AcCsSSe (R3m); PBEsol; single-crystal elastic constant C33: 54.71 GPa; single-crystal elastic constant C44: 11.25 GPa; Poisson's ratio (Hill): 0.295; polycrystalline longitudinal sound velocity: 3.095 km s⁻¹; polycrystalline transverse sound velocity: 1.669 km s⁻¹; Debye temperature from elastic constants: 168.6 K
Mo6W (I4/mmm); PBEsol; single-crystal elastic constant C33: 504.0 GPa; single-crystal elastic constant C44: 112.0 GPa; Poisson's ratio (Hill): 0.302; polycrystalline longitudinal sound velocity: 6.267 km s⁻¹; polycrystalline transverse sound velocity: 3.336 km s⁻¹; Debye temperature from elastic constants: 446.3 K
Al4Co3 (R-3m); PBEsol; single-crystal elastic constant C33: 278.8 GPa; single-crystal elastic constant C44: 80.90 GPa; Poisson's ratio (Hill): 0.258; polycrystalline longitudinal sound velocity: 7.253 km s⁻¹; polycrystalline transverse sound velocity: 4.144 km s⁻¹; Debye temperature from elastic constants: 588.5 K
TiHf4C5 (I4/m); PBEsol; single-crystal elastic constant C33: 533.9 GPa; single-crystal elastic constant C44: 172.4 GPa; Poisson's ratio (Hill): 0.198; polycrystalline longitudinal sound velocity: 6.578 km s⁻¹; polycrystalline transverse sound velocity: 4.037 km s⁻¹; Debye temperature from elastic constants: 582.7 K
CuAuRh2Sc4 (R-3m); PBEsol; single-crystal elastic constant C33: 196.5 GPa; single-crystal elastic constant C44: 40.27 GPa; Poisson's ratio (Hill): 0.349; polycrystalline longitudinal sound velocity: 4.858 km s⁻¹; polycrystalline transverse sound velocity: 2.340 km s⁻¹; Debye temperature from elastic constants: 304.8 K
Al2Ga2N3P (R3m); PBEsol; single-crystal elastic constant C33: 302.1 GPa; single-crystal elastic constant C44: 52.54 GPa; Poisson's ratio (Hill): 0.302; Vickers hardness predicted by an empirical model: 9.738 GPa; polycrystalline longitudinal sound velocity: 7.261 km s⁻¹; polycrystalline transverse sound velocity: 3.864 km s⁻¹
Sc4Ge2O (I4/mmm); PBEsol; single-crystal elastic constant C33: 152.0 GPa; single-crystal elastic constant C44: 40.31 GPa; Poisson's ratio (Hill): 0.281; polycrystalline longitudinal sound velocity: 6.174 km s⁻¹; polycrystalline transverse sound velocity: 3.405 km s⁻¹; Debye temperature from elastic constants: 434.1 K
La2PdAl6 (P-3m1); PBEsol; single-crystal elastic constant C33: 113.7 GPa; single-crystal elastic constant C44: 46.69 GPa; Poisson's ratio (Hill): 0.293; polycrystalline longitudinal sound velocity: 5.109 km s⁻¹; polycrystalline transverse sound velocity: 2.762 km s⁻¹; Debye temperature from elastic constants: 337.0 K
Nb2Hf3C3N2 (I4/mmm); PBEsol; single-crystal elastic constant C33: 591.7 GPa; single-crystal elastic constant C44: 157.5 GPa; Poisson's ratio (Hill): 0.222; polycrystalline longitudinal sound velocity: 6.901 km s⁻¹; polycrystalline transverse sound velocity: 4.124 km s⁻¹; Debye temperature from elastic constants: 603.1 K
Ag4CaP2 (P4_2/mnm); PBEsol; single-crystal elastic constant C33: 141.5 GPa; single-crystal elastic constant C44: 39.11 GPa; Poisson's ratio (Hill): 0.331; polycrystalline longitudinal sound velocity: 4.532 km s⁻¹; polycrystalline transverse sound velocity: 2.280 km s⁻¹; Debye temperature from elastic constants: 290.8 K
MgCdSe2 (I-42d); HSE06; single-crystal elastic constant C33: 63.10 GPa; single-crystal elastic constant C44: 24.30 GPa; Poisson's ratio (Hill): 0.346; polycrystalline longitudinal sound velocity: 4.031 km s⁻¹; polycrystalline transverse sound velocity: 1.954 km s⁻¹; Debye temperature from elastic constants: 216.3 K
Na2TeF6 (P312); PBEsol; single-crystal elastic constant C33: 27.86 GPa; single-crystal elastic constant C44: 13.64 GPa; maximum zone-centre vibrational frequency of the computational cell: 501.4 cm^-1; Poisson's ratio (Hill): 0.292; polycrystalline longitudinal sound velocity: 3.552 km s⁻¹; polycrystalline transverse sound velocity: 1.924 km s⁻¹
Ag8P (I4/mmm); PBEsol; single-crystal elastic constant C33: 139.2 GPa; single-crystal elastic constant C44: 45.71 GPa; Poisson's ratio (Hill): 0.390; polycrystalline longitudinal sound velocity: 3.958 km s⁻¹; polycrystalline transverse sound velocity: 1.683 km s⁻¹; Debye temperature from elastic constants: 222.7 K
tungsten digermanide (P6_222); PBEsol; single-crystal elastic constant C33: 377.9 GPa; single-crystal elastic constant C44: 101.2 GPa; Poisson's ratio (Hill): 0.265; polycrystalline longitudinal sound velocity: 5.244 km s⁻¹; polycrystalline transverse sound velocity: 2.963 km s⁻¹; Debye temperature from elastic constants: 398.3 K
Mo5B2P (I4/mcm); r2SCAN; single-crystal elastic constant C33: 380.4 GPa; single-crystal elastic constant C44: 146.2 GPa; Poisson's ratio (Hill): 0.302; polycrystalline longitudinal sound velocity: 7.230 km s⁻¹; polycrystalline transverse sound velocity: 3.853 km s⁻¹; Debye temperature from elastic constants: 554.3 K [experimental value: Debye temperature = 501 K (tetragonal Cr5B3 type, ceramic, calorimetric, heat capacity)]
Pt2Cu3 (P4/mmm); PBEsol; single-crystal elastic constant C33: 219.4 GPa; single-crystal elastic constant C44: 113.1 GPa; Poisson's ratio (Hill): 0.357
Cd4HgSeTe4 (I-4); r2SCAN; single-crystal elastic constant C33: 53.75 GPa; single-crystal elastic constant C44: 20.42 GPa; Poisson's ratio (Hill): 0.349; polycrystalline longitudinal sound velocity: 3.189 km s⁻¹; polycrystalline transverse sound velocity: 1.536 km s⁻¹; Debye temperature from elastic constants: 158.8 K
In3SeF7 (P3m1); rVV10; single-crystal elastic constant C33: 14.55 GPa; single-crystal elastic constant C44: 1.44 GPa; Poisson's ratio (Hill): 0.307
GaZnZr4C2 (P-6m2); PBEsol; single-crystal elastic constant C33: 199.1 GPa; single-crystal elastic constant C44: 10.53 GPa; Poisson's ratio (Hill): 0.367
RhIr9Nb2 (P4/mmm); HSE06; single-crystal elastic constant C33: 604.8 GPa; single-crystal elastic constant C44: 257.5 GPa; Poisson's ratio (Hill): 0.238
NiCu3 (R-3m); r2SCAN; single-crystal elastic constant C33: 303.0 GPa; single-crystal elastic constant C44: 50.20 GPa; Poisson's ratio (Hill): 0.348; polycrystalline longitudinal sound velocity: 5.292 km s⁻¹; polycrystalline transverse sound velocity: 2.553 km s⁻¹; Debye temperature from elastic constants: 382.6 K
NiRuSrSi2 (I-4m2); PBEsol; single-crystal elastic constant C33: 103.8 GPa; single-crystal elastic constant C44: 84.67 GPa; Poisson's ratio (Hill): 0.208; polycrystalline longitudinal sound velocity: 5.665 km s⁻¹; polycrystalline transverse sound velocity: 3.441 km s⁻¹; Debye temperature from elastic constants: 441.6 K
Ti8Si2C3N3 (P-3m1); PBEsol; single-crystal elastic constant C33: 412.9 GPa; single-crystal elastic constant C44: 180.3 GPa; Poisson's ratio (Hill): 0.210
Ba3SrSi8 (P-3m1); r2SCAN; single-crystal elastic constant C33: 84.81 GPa; single-crystal elastic constant C44: 49.99 GPa; E_mix (ref. BaSi2 and SrSi2, both P-3m1): 4.040 meV atom⁻¹; Poisson's ratio (Hill): 0.206; polycrystalline longitudinal sound velocity: 5.301 km s⁻¹; polycrystalline transverse sound velocity: 3.227 km s⁻¹
Ru2NbTi (P4/mmm); PBEsol; single-crystal elastic constant C33: 336.4 GPa; single-crystal elastic constant C44: 81.92 GPa; Poisson's ratio (Hill): 0.347; polycrystalline longitudinal sound velocity: 6.072 km s⁻¹; polycrystalline transverse sound velocity: 2.937 km s⁻¹; Debye temperature from elastic constants: 400.4 K
Ni4Hf (I4/m); PBEsol; single-crystal elastic constant C33: 246.9 GPa; single-crystal elastic constant C44: 92.94 GPa; Poisson's ratio (Hill): 0.368; polycrystalline longitudinal sound velocity: 4.953 km s⁻¹; polycrystalline transverse sound velocity: 2.265 km s⁻¹; Debye temperature from elastic constants: 330.6 K
TiNi4 (I4/m); PBEsol; single-crystal elastic constant C33: 274.6 GPa; single-crystal elastic constant C44: 114.5 GPa; Poisson's ratio (Hill): 0.339; polycrystalline longitudinal sound velocity: 6.143 km s⁻¹; polycrystalline transverse sound velocity: 3.035 km s⁻¹; Debye temperature from elastic constants: 453.8 K
La4Te3S (R-3m); PBEsol; single-crystal elastic constant C33: 86.43 GPa; single-crystal elastic constant C44: 55.92 GPa; Poisson's ratio (Hill): 0.311; polycrystalline longitudinal sound velocity: 3.985 km s⁻¹; polycrystalline transverse sound velocity: 2.086 km s⁻¹; Debye temperature from elastic constants: 222.5 K
Sc3Pd2Cu (P-3m1); PBEsol; single-crystal elastic constant C33: 180.8 GPa; single-crystal elastic constant C44: 35.42 GPa; Poisson's ratio (Hill): 0.347; polycrystalline longitudinal sound velocity: 5.030 km s⁻¹; polycrystalline transverse sound velocity: 2.432 km s⁻¹; Debye temperature from elastic constants: 315.4 K
CrMo4V4 (I4/mmm); PBEsol; single-crystal elastic constant C33: 429.8 GPa; single-crystal elastic constant C44: 69.28 GPa; Poisson's ratio (Hill): 0.330; polycrystalline longitudinal sound velocity: 6.552 km s⁻¹; polycrystalline transverse sound velocity: 3.297 km s⁻¹; Debye temperature from elastic constants: 459.4 K
CdMg2CaTe4 (I4/mmm); r2SCAN; single-crystal elastic constant C33: 93.23 GPa; single-crystal elastic constant C44: 26.70 GPa; Poisson's ratio (Hill): 0.255; polycrystalline longitudinal sound velocity: 4.058 km s⁻¹; polycrystalline transverse sound velocity: 2.327 km s⁻¹; Debye temperature from elastic constants: 251.8 K
Co3VZr2 (R-3m); PBEsol; single-crystal elastic constant C33: 331.5 GPa; single-crystal elastic constant C44: 55.50 GPa; Poisson's ratio (Hill): 0.309; polycrystalline longitudinal sound velocity: 6.097 km s⁻¹; polycrystalline transverse sound velocity: 3.205 km s⁻¹; Debye temperature from elastic constants: 445.0 K